- Mg3N2 (P-3m1), +3% biaxial strain in the (11-20) plane, other dimensions held: mBJ hole conductivity effective mass (directional harmonic mean) 0.578 m₀
- LaZnPS (R-3m): PET-MAD-S 1.6 (machine-learned potential) C44 27.16 GPa, Poisson's ratio ν_H in the Hill approximation 0.344, polycrystalline P-wave velocity 3.950 km/s, isotropic aggregate V_S 1.925 km/s, elastic-constant Debye temperature T_D 225.0 K
- La2FeGe4 (Amm2): PET-OMat-S (machine-learned potential) (remark: without LO-TO splitting) highest Γ-point phonon frequency 291 1/cm
- A15 wolfram, -2% uniaxial strain along [111]: GFN1-xTB (tight binding) mean atomic volume 18 Å3/atom [lab value: unstrained W (Pm-3n): volume 16.42 Å³/atom (diffraction)]